1. Pt₃SeS₅, Sb incorporated on the Pt sublattice (Sb_Pt) (next to 6 S) in a sheet, 1 of 9 replaced: vdW-DF2 theoretical width of the largest electronic gap close to EF 1.457 eV, theoretical HOMO-LUMO gap 0.109 eV
2. BaSrIr₂Rh₄In₈ (P2/m): DFT (PBEsol) average volume per atom 22 Å^3/atom
3. ZrCoNiZn (F-43m), neutral Ni antisite on the Co site (Ni_Co), periodic cell with 32 atoms: DFT (r2SCAN) (remark: doubtful: the cells may be in different spin or electronic states, so their differences needn't come from the stated change) DOS within ~0.4 eV of EF 0.467 states/eV per atom, M_tot per cell 8.512 μ_B
4. Zr₂Sn₃Se₁₀ (C2/m), neutral H interstitial defect (Hᵢ), relative to the pure elements, supercell of 30 atoms: revTPSS (remark: doubtful: it includes the strain energy of another functional's geometry) E_f 0.7 eV
5. UBi2 (P4/nmm), (100) surface, 4.4 Å film: DFT (r2SCAN) (remark: not the ground state; doubtful: the cell isn't fully relaxed) workfunction 4.7 eV
6. YScHf₂P₄ (P2/m), neutral N interstitial defect (Nᵢ), relative to the pure elements, supercell of 32 atoms: hybrid DFT (HSE06) (remark: doubtful: it includes the strain energy of another functional's geometry) E_f 1.0 eV
7. Zr₃Ir (I-42m): hybrid DFT (HSE06) theoretical band-gap energy 0.0 eV; vs observed: band gap 0 eV (a metal, no gap)
8. WMo₂Se₆, neutral Se antisite on the Mo site (Se_Mo) (site 1 of 2) in a sheet, periodic cell with 27 atoms: WC E_vac − E_VBM 4.8 eV
9. Sc₃AuAl₂ (110) (P4/mmm), film thickness 7.2 Å: AM05 (remark: doubtful: it includes the strain energy of another functional's geometry) specific surface energy 1.5 J m⁻²
10. Ta₂WSnS₈ (P1), P incorporated on the S sublattice (P_S) (site 4 of 8), 1 of 16 replaced: hybrid DFT (HSE06) DOS within ~0.4 eV of EF 0.213 states/eV per atom
11. Mg₂LaPd (Cmcm): hybrid DFT (HSE06) DOS within ~0.4 eV of EF 0.461 states/eV per atom, shear modulus (VRH average) 25.09 GPa, Young's modulus E in the Hill approximation 65.38 GPa, ν_VRH 0.303, longitudinal sound speed in the polycrystalline material 4.162 km/s, shear sound speed (polycrystalline) 2.213 km/s
12. SnGe₇ (R3), As incorporated on the Ge sublattice (As_Ge) (site 1 of 3), 1 of 28 replaced: r2SCAN+SOC DOS within ~0.4 eV of EF 0.233 states/eV per atom
13. Ge₅S₂Se₂Te (010) (Cm), film thickness 7.8 Å: HISS+SOC theoretical band-gap energy 1.4 eV
14. Cd₂ZnSeTe₂ (100) (Cmc2₁), film thickness 6.6 Å: sX-LDA theoretical minimum direct band gap 2.204 eV
15. wolframite-type gallium orthotantalate (001), film thickness 5.0 Å: DFT (PBEsol) specific surface energy 1.3 J m⁻²
16. ScMnFe₄ (F-43m), Mo incorporated on the Fe sublattice (Mo_Fe), dopant: Mo, 3.12%: DFT (r2SCAN) (remark: doubtful) unit-cell edge length a 6.942 angstrom, mean distance between the dopant and its 6 nearest neighbours 2.485 angstrom, volumetric strain based on volume per atom -0.448 %
17. lanthanum zirconium oxide (Fd-3m), Br incorporated on the O sublattice (Br_O) (next to 4 La), 1 of 28 replaced: HSEsol theoretical width of the largest electronic gap close to EF 4.143 eV, theoretical HOMO-LUMO gap 1.119 eV, M_tot per cell 1 μ_B, largest atomic spin magnetic moment 0.078 μ_B
18. Ge₃Si₄C₃ (Cm), neutral Si self-interstitial (Siᵢ), periodic cell with 30 atoms: DFT (PBEsol) DOS within ~0.4 eV of EF 0.134 states/eV per atom
19. AgIn₂Te₃I (010) (Cm), film thickness 8.9 Å: hybrid DFT (HSE06) E_vac − E_VBM 5.5 eV
20. In₂GaP₂Sb (010) (Imm2), film thickness 18.8 Å: DFT (r2SCAN) specific surface energy 0.7 J m⁻²
21. NbWCo₁₀Pt₂Al₂ (Imm2): PET-OMat-S (machine-learned potential) bulk modulus B0 193 GPa
22. Sr2Cu2CoO2Se2 (I4/mmm), (100) surface, 7.8 Å film: hybrid DFT (HSE06) (remark: doubtful) electron affinity 3.0 eV
23. CaTl₂I₄ (C2/m): hybrid DFT (HSE06) theoretical minimum direct band gap 3.513 eV, mh* (harmonic average over directions) 0.492 m_0
24. PtAg₈ (001) (I4/mmm), film thickness 6.0 Å: r2SCAN+SOC (remark: doubtful: it includes the strain energy of another functional's geometry) specific surface energy 1.1 J m⁻²